First-principles data

Task: estimate the the study of a defect (r2SCAN, against HSE06's band edges) result for Se vacancy in chalcopyrite CuAlSe2 [I-42d].
Answer: defect formation energy E_f (EF at midgap, most favorable chemical potentials) 2.40 eV

Task: estimate the r²SCAN result for AgOSbTh [P4/nmm].
Answer: formation energy from the elements -1.90 eV per atom

Q: What does r²SCAN give for BaHgO2 [I4/mcm]?
A: The formation energy from the elements is -1.71 eV per atom.

Q: What does r2SCAN+rVV10 give for Mo2CoAs3 [P63/mmc] (remark: the magnetic order is undecided)?
A: The magnetic moment is 0.00 Bohr magnetons per atom.

Q: What does r2SCAN+DMFT at 600 K, paramagnetic give for ZnTi6N4 [Cmcm]?
A: The m*/m_band (DMFT) is 1.18, the electronic specific heat coefficient γ per formula unit from dynamical mean-field theory is 13.9 mJ/(mol K²), the DMFT local moment μ_loc (instantaneous) is 1.57 Bohr magnetons, the long-time μ_loc (DMFT) is 0.11 Bohr magnetons and the DMFT-calculated electronic gap of the paramagnet is 0.0 eV.

Q: What does r2SCAN+U give for Hf2O5Ti [Pbca]?
A: The theoretical density is 8.39 g/cm3 and the energy above the lowest-energy combination of other phases is 62 meV per atom.

Task: estimate the r2SCAN+rVV10 result for As3GaNi3 [P3m1].
Answer: theoretical density 7.45 g/cm3, energy above the lowest-energy combination of other phases 67 meV per atom, cohesive energy 4.14 eV per atom and DOS(EF) 0.47 per eV per atom

Task: estimate the r²SCAN result for B3Ru5Ti2 [Pnma].
Answer: formation energy from the elements -0.61 eV per atom

Q: What does r²SCAN give for NO3Ti3 [Pm-3m]?
A: The formation energy from the elements is -2.83 eV per atom.

Q: What does r2SCAN+rVV10 give for Bi2Sb4Te3 [P-3m1]?
A: The formation energy from the elements is -0.14 eV per atom.

Task: estimate the r2SCAN+rVV10 result for La2GaP3 [Pnma] (no spin).
Answer: theoretical density 5.25 g/cm3, cohesive energy 5.03 eV per atom and DOS(EF) 0.026 per eV per atom

Task: estimate the r²SCAN result for GeIrY2 [P21/m].
Answer: theoretical density 8.19 g/cm3, energy above the lowest-energy combination of other phases 23 meV per atom, cohesive energy 5.75 eV per atom and DOS(EF) 0.70 per eV per atom

Q: What does r²SCAN give for P4ScY3 [Pm-3m]?
A: The theoretical density is 4.11 g/cm3, the energy above the lowest-energy combination of other phases is 38 meV per atom, the cohesive energy is 5.53 eV per atom and the DOS(EF) is 0.08 per eV per atom.

Q: What does r2SCAN+rVV10 give for BiO6PtTi [Pna21]?
A: The theoretical density is 8.53 g/cm3, the energy above the lowest-energy combination of other phases is 86 meV per atom, the cohesive energy is 5.12 eV per atom and the DOS(EF) is 0.43 per eV per atom.

Task: estimate the r2SCAN+U result for O6Sc3W [R3].
Answer: bulk modulus 183 GPa

Q: What does r²SCAN give for IrO5Sr3 [Immm]?
A: The formation energy from the elements is -2.25 eV per atom.

Q: What does r²SCAN give for the (110) facet of GeP4SnZn2 [I-4]?
A: The γ_surf is 0.85 J/m^2.

Q: What does r²SCAN give for BaMnSbSe4 [P21/c]?
A: The theoretical density is 5.38 g/cm3, the energy above the lowest-energy combination of other phases is 5 meV per atom and the cohesive energy is 3.65 eV per atom.

Task: estimate the r²SCAN result for Ni2V [Cmcm].
Answer: theoretical density 8.40 g/cm3, cohesive energy 4.87 eV per atom and DOS(EF) 0.701 per eV per atom

Q: What does r2SCAN+rVV10 give for FO4PSn2 [P-421m]?
A: The formation energy from the elements is -2.02 eV per atom.

Task: estimate the r2SCAN+rVV10 result for alpha-BBO (barium borate).
Answer: cell volume per atom 13.8 Å^3/atom
Measurements on BaB2O4 (R-3c) find a volume of 14.01 Å³/atom (298 K, diffraction).

Q: What does HSE06 give for Ge3Rb4Si [P-43n]?
A: The calculated band gap is 1.63 eV.

Q: What does r²SCAN give for the (103) facet of Ir2O6Ru [P42/mnm]?
A: The vacuum work function is 5.32 eV.

Task: estimate the r2SCAN+rVV10 result for W3RhP2 [I-4m2].
Answer: magnetic moment 0.00 Bohr magnetons per atom